## Ni6MnO8 in Cmmm
r²SCAN+U results
volume per atom: 9.6 Å³/atom
measured: Ni6MnO8 (Fm-3m): volume = 9.60 Å³/atom (diffraction)

## Th3P4-type La₃Se₄(3 3 2) slab
r2SCAN results
E_surf: 0.63 J m-2

## La6Ir3Cd in P21/m
r²SCAN+rVV10 results
enthalpy of formation: -0.60 eV atom⁻¹

## KBiO2 in C2/c, gap: HSE06, wavelength: 589, thickness: 500
an independent-particle absorption spectrum (r²SCAN, shifted to HSE06's gap) results
calculated absorption onset relative to the band gap: 0.78 eV
refractive index at 589 nm: 2.06
589 nm birefringence: 0.193